{"formula": "D024 TiPd₃", "sg": "P6₃/mmc", "case": "point defect Au_Pd (site 1 of 2), Au doping level: 8.33%", "xc": "WC", "DOS within ~0.4 eV of EF [states/eV per atom]": 0.675}
{"formula": "YAgTe₂", "sg": "P4̄2₁m", "xc": "PET-OMat-S (machine-learned potential)", "formation energy [eV/atom]": -0.94}
{"formula": "Y₂VIr₃", "sg": "R3̄m", "case": "neutral point defect Ir_V, supercell size: 24 atoms, reference: pure elements", "xc": "SevenNet-0 (machine-learned potential)", "formation energy [eV]": -1.05}
{"formula": "Fe₂IrRh₆(001) surface", "sg": "C2/m", "case": "12.9-Å-thick slab", "xc": "PBEsol+DMFT", "calculated energy band gap [eV]": 0.00}
{"formula": "Al₇As₄Sb₃", "sg": "Imm2", "case": "neutral point defect Sb_As (site 1 of 2), 70 atoms/cell", "xc": "HSE", "calculated widest gap in the density of states around EF [eV]": 1.369, "calculated gap between the highest occupied and lowest unoccupied levels [eV]": 1.369, "measured": "Al7As4Sb3 (alloy, F-43m): band gap = 1.64 eV (film, photocurrent spectrum)"}
{"formula": "TaFeTe2", "sg": "P3m1", "xc": "rVV10", "stiffness matrix element C12 [GPa]": 71.84, "stiffness matrix element C13 [GPa]": 15.90, "stiffness matrix element C33 [GPa]": 44.60, "stiffness matrix element C44 [GPa]": 6.57, "maximum local spin moment [μB]": 0.952, "Poisson's ratio (Hill)": 0.335}
{"formula": "InMnVF₆(112̄0) surface", "sg": "P312", "case": "8.2-Å-thick slab", "xc": "GGA-PBEsol", "E_vac − E_VBM [eV]": 4.47}
{"formula": "MgCdRh8Zn4Ge2", "sg": "I4/mmm", "xc": "GGA-PBEsol", "incompressibility [GPa]": 190}
{"formula": "BaIrGa2", "sg": "P63/mmc", "case": "(10-10) surface, 7.4 Å film", "xc": "r2SCAN+D3(BJ)-ATM+SOC", "calculated energy band gap [eV]": 0.00}
{"formula": "strontium tetraborate", "sg": "Pmn2₁", "case": "point defect N_O (site 3 of 4), on 1 of 28 sublattice sites", "xc": "HSE", "energy of substitution [eV]": 5.26}
{"formula": "Ti₄AlSiC₂(112̄0) surface", "sg": "P6̄m2", "case": "4.5-Å-thick slab", "xc": "GGA-PBEsol", "vacuum work function [eV]": 3.58}
{"formula": "copper niobate(100) surface", "sg": "P1̄", "case": "3.6-Å-thick slab", "xc": "HLE16", "remark": "not the ground state", "total magnetic moment per atom [Bohr magnetons per atom]": 0.11}
{"formula": "FrK₂H₃(112̄0) surface", "sg": "P3̄m1", "case": "6.2-Å-thick slab", "xc": "r²SCAN", "E_vac − E_VBM [eV]": 3.33}
{"formula": "Nb₃MoRu₂", "case": "thin film exposing the (010) face, ≈13-Å-thick layer, film plane {110} in the underlying cubic frame", "xc": "DFT-LDA", "vacuum work function [eV]": 4.72}
{"formula": "rubidium difluoroiodate(100) surface", "sg": "Pca2₁", "case": "12.7-Å-thick slab", "xc": "r²SCAN", "CBM depth below vacuum [eV]": 1.96}
{"formula": "CdS", "sg": "R3m", "case": "(11-20) surface, 8.2 Å film", "xc": "HSE", "CBM depth below vacuum [eV]": 3.91, "measured": "CdS (P63mc): electron affinity = 4.5 eV (approximate value)"}
{"formula": "Co₂PtNi₃", "sg": "R3̄m", "xc": "r²SCAN", "DOS within ~0.4 eV of EF [states/eV per atom]": 0.988, "spin polarization near the Fermi level [%]": -70.78, "maximum local spin moment [μB]": 2.061}
{"formula": "AgBi2O3F", "sg": "P21/m", "case": "Pb substituting for Ag, 1 in 4", "xc": "r2SCAN+rVV10", "energy of substitution [eV]": 0.01}
{"formula": "Pb₄O₂SBr₂", "sg": "C2/m", "xc": "HSE", "minimum distance between any two atoms [Å]": 2.243}
{"formula": "ordered BeIn₂Si₀.₅Ge₀.₅N₄", "sg": "Amm2", "xc": "r2SCAN+D3(BJ)", "harmonic mean of the directional hole effective masses [mₑ]": 0.391}
{"formula": "PbBrI", "sg": "Pnma", "xc": "r²SCAN", "a-axis lattice constant [Å]": 8.890, "unit cell dimension b [Å]": 4.477, "c [Å]": 10.84, "mass density [g/cm3]": 6.372, "average nearest-neighbor distance [Å]": 3.011, "minimum distance between any two atoms [Å]": 2.922}
{"formula": "BaGaAlSe₄", "sg": "P4/nbm", "xc": "r²SCAN", "stiffness matrix element C44 [GPa]": 16.58, "Poisson's ratio (Hill)": 0.257, "longitudinal acoustic velocity (polycrystalline average) [km s⁻¹]": 3.443, "aggregate shear-wave velocity VS [km s⁻¹]": 1.970, "Debye characteristic temperature from elastic data [K]": 211.3}
{"formula": "barium tungstate", "sg": "C2/c", "case": "point defect Nb_W, on 1 of 4 sublattice sites", "xc": "r²SCAN", "a-axis lattice constant [Å]": 8.010, "unit cell dimension b [Å]": 12.61, "c [Å]": 5.661, "mean dopant-site bond length (CN = 4) [Å]": 1.859, "relative change in mean atomic volume [%]": 0.257}
{"formula": "ordered Cd₀.₂₅Hg₀.₅Zn₀.₂₅S", "sg": "P3m1", "case": "point defect Sb_Cd, on 1 of 4 sublattice sites", "xc": "PET-MAD-S 1.6+D3(BJ) (machine-learned potential)", "energy of substitution [eV]": 2.43}